{"formula": "BaNiCu2", "sg": "R-3m", "xc": "PET-OMat-S (machine-learned potential)", "K0 [GPa]": 54}
{"formula": "cubic tantalum(II) oxide (1 1 0) surface", "sg": "#221", "case": "film 15.8 angstroms in thickness", "xc": "HISS", "work function φ [eV]": 3.12}
{"formula": "trigonal Ag2Cu", "sg": "#156", "case": "In_{Ag} defect (site 6 of 6), 1-in-24 replacement", "xc": "r2SCAN", "unit cell dimension a [angstrom]": 2.830, "c-axis lattice parameter [angstrom]": 20.24, "average bond length at the dopant site (12 nearest neighbors) [angstrom]": 2.852, "relative variation of the volume per atom [%]": 0.735}
{"formula": "tetragonal RuIrO4", "sg": "#109", "xc": "optB86b-vdW", "density of electronic states g(E) within roughly 0.4 eV on either side of the Fermi level [states/eV per atom]": 0.496}
{"formula": "tetragonal KAgSe", "sg": "#129", "xc": "PBEsol+D3(BJ)", "remark": "doubtful: it includes the strain energy of another functional's geometry", "E_f [eV atom⁻¹]": -0.69}
{"formula": "tetragonal Cu2ZrF8 (1 0 1) surface", "sg": "#97", "case": "film 4.7 angstroms in thickness", "xc": "r²SCAN+D3(BJ)-ATM", "surface energy [J/m2]": 0.49}
{"formula": "triclinic ordered InGa0.5Al0.5O3", "sg": "#1", "case": "neutral Vac_{O} defect (site 2 of 6), 30-atom supercell", "xc": "PBE0@PBE", "theoretical widest DOS gap near the Fermi level EF [eV]": 3.163, "theoretical E_gap (HOMO-LUMO) [eV]": 3.163}
{"formula": "Cu2InAlS2Se2", "sg": "C2", "case": "As substituting for Se, 1 in 10", "xc": "r²SCAN+rVV10", "net spin magnetic moment per cell [Bohr magnetons]": 0.926, "largest local spin magnetic moment μ_spin [Bohr magnetons]": 0.142}
{"formula": "tetragonal Mg3Sn5O8", "sg": "#99", "xc": "r²SCAN+rVV10", "unit cell dimension a [angstrom]": 5.459, "c-axis lattice parameter [angstrom]": 8.896}
{"formula": "monoclinic MnSe2O5 (0 0 1) surface", "sg": "#15", "case": "film 5.1 angstroms in thickness", "xc": "LDA", "E_vac − E_CBM [eV]": 3.27}
{"formula": "rhombohedral trichromium dicarbide (0001) surface", "sg": "#167", "case": "film 4.5 angstroms in thickness", "xc": "PBEsol+DMFT", "maximum long-time d-shell magnetic moment in the paramagnetic phase [Bohr magnetons]": 0.539, "max. d-shell μ_inst [Bohr magnetons]": 1.986, "quasiparticle mass renormalization": 1.533}
{"formula": "Gd3Ni3Al2Ga", "sg": "Amm2", "xc": "SevenNet-0 (machine-learned potential)", "polycrystalline shear wave velocity [km s⁻¹]": 1.723, "Debye temperature derived from elastic moduli [K]": 219.3}
{"formula": "HfTiMoNi", "sg": "P4mm", "case": "(110) surface, 11.2 Å film", "xc": "HSE06", "theoretical energy gap [eV]": 0.00}
{"formula": "tetragonal Ca2Pd4InSb3", "sg": "#115", "case": "neutral In_{Pd} defect (site 3 of 3), 30-atom supercell", "xc": "r2SCAN", "mean outward NN displacement Δr around the defect [angstrom]": 0.151, "maximum displacement of a host atom from its unrelaxed position [angstrom]": 0.326}
{"formula": "tetragonal Rh2CoAl4", "sg": "#123", "case": "neutral Co_{Rh} defect (site 2 of 2), 28-atom supercell", "xc": "r2SCAN", "density of electronic states g(E) within roughly 0.4 eV on either side of the Fermi level [states/eV per atom]": 0.443}
{"formula": "tetragonal Ti4MoC4 (1 0 0) surface", "sg": "#87", "case": "film 13.5 angstroms in thickness", "xc": "SG4", "work function φ [eV]": 3.71}
{"formula": "tetragonal V3B2 (1 0 1) surface", "sg": "#127", "case": "film 6.6 angstroms in thickness", "xc": "r2SCAN", "surface energy [J/m2]": 4.04}
{"formula": "monoclinic Fr4IrO4", "sg": "#12", "case": "neutral Vac_{Fr} defect (6-fold site), 36-atom supercell", "xc": "r2SCAN", "remark": "not the ground state; doubtful", "net spin magnetic moment per cell [Bohr magnetons]": 11}
{"formula": "MgYAg6", "sg": "C2/m", "case": "Hf substituting for Y, 1 in 4", "xc": "r²SCAN+SOC", "density of electronic states g(E) within roughly 0.4 eV on either side of the Fermi level [states/eV per atom]": 0.350}
{"formula": "trigonal La2PbI2", "sg": "#164", "case": "two-dimensional structure, 3 layers thick", "xc": "r²SCAN+rVV10", "conduction-band effective mass [m_0]": 0.28}
{"formula": "rhombohedral Ga2NAs", "sg": "#160", "case": "neutral Vac_{As} defect, 28-atom supercell", "xc": "r2SCAN", "mean outward NN displacement Δr around the defect [angstrom]": -0.205, "maximum displacement of a host atom from its unrelaxed position [angstrom]": 0.453}
{"formula": "trigonal ordered Mg0.375Zn0.625S0.625Te0.375", "sg": "#156", "case": "Sb_{Zn} defect (site 5 of 5), 1-in-15 replacement", "xc": "PBEsol", "substitution energy E_sub [eV]": 2.25}
{"formula": "SrMg2Au", "sg": "Cmcm", "case": "(110) surface, 8.2 Å film", "xc": "BEEF-vdW", "remark": "doubtful", "density of electronic states g(E) within roughly 0.2 eV on either side of the Fermi level [states/eV per atom]": 0.805}
{"formula": "tetragonal Nb3Au (1 1 0) surface", "sg": "#123", "case": "film 4.8 angstroms in thickness", "xc": "r2SCAN", "theoretical energy gap [eV]": 0.00, "measured": "bulk Nb3Au (Pm-3n): band gap 0 eV (a metal, no gap)"}